PET-OMat-S (machine-learned potential) run on GaBN₂ (No. 160) finished: atomic volume = 8.8 A^3/atom
PET-OMat-S (machine-learned potential) run on ZrGeSi (No. 22) finished: atomic volume = 17.6 A^3/atom
DFT-PBEsol run on copper gallium telluride (CuGaTe₂) (No. 166) finished: atomic volume = 22.5 A^3/atom
vdW-DF-C09 run on lanthanum tritelluride (LaTe₃) (No. 63) finished: atomic volume = 31.6 A^3/atom
DFT-r2SCAN run on ordered CdS₀.₅Te₀.₅ (No. 31) finished: atomic volume = 29.9 A^3/atom
DFT-PBE run on ScYN₂ (No. 123) finished: atomic volume = 13.2 A^3/atom
DFT-PBEsol run on MgCdZnO₃ (No. 156) finished: atomic volume = 13.2 A^3/atom
DFT-PBEsol run on SnSiGe2 (R3m) finished: atomic volume = 24.8 A^3/atom
DFT-PBE run on Gd₃InN (No. 221) finished: atomic volume = 23.3 A^3/atom; vs observed: volume 23.00 Å³/atom (diffraction)
r2SCAN+D3(BJ) run on Sn₃S₂Se₄ (No. 8) finished: atomic volume = 25.2 A^3/atom
PET-OMat-S (machine-learned potential) run on Hf₃W₃Mo₂N₈ (No. 6) finished: atomic volume = 10.8 A^3/atom
DFT-PBE run on gallium phosphide (GaP) finished: atomic volume = 21.3 A^3/atom; vs observed: volume 20.24 Å³/atom (diffraction)
DFT-PBEsol run on Y₂FeCo₃B₄ (No. 21) finished: atomic volume = 11.6 A^3/atom
DFT-PBEsol run on Mg₄AsBrCl₄ (No. 38) finished: atomic volume = 25.4 A^3/atom
SevenNet-l3i5 (machine-learned potential) run on Ga₅AlP₆ (No. 8) finished: atomic volume = 20.9 A^3/atom
MACE-MPA-0 (machine-learned potential) run on LuSc5Ta2O14 (C2) finished: atomic volume = 12.0 A^3/atom
DFT-PBEsol run on PdSeS (No. 19) finished: atomic volume = 19.9 A^3/atom
PET-OMat-S (machine-learned potential) run on CrFeSb₂ (No. 164) finished: atomic volume = 18.8 A^3/atom
DFT-PBE run on NbTi3Si4 (Pmmm) finished: atomic volume = 15.0 A^3/atom
rVV10 run on AlGa₂N₃ (No. 42) finished: atomic volume = 14.0 A^3/atom
PET-OMat-S+D3(BJ) (machine-learned potential) run on Cs₂AgInBr₃Cl₃ (No. 42) finished: atomic volume = 31.3 A^3/atom
PET-OMat-S (machine-learned potential) run on Mg₃Zn₂CdTe₆ (No. 157) finished: atomic volume = 33.1 A^3/atom
Stillinger-Weber (force field) run on Cd₆Te₄SSe (No. 8) finished: atomic volume = 31.2 A^3/atom
MACE-MPA-0 (machine-learned potential) run on RbGaSeTe (Fmmm) finished: atomic volume = 33.6 A^3/atom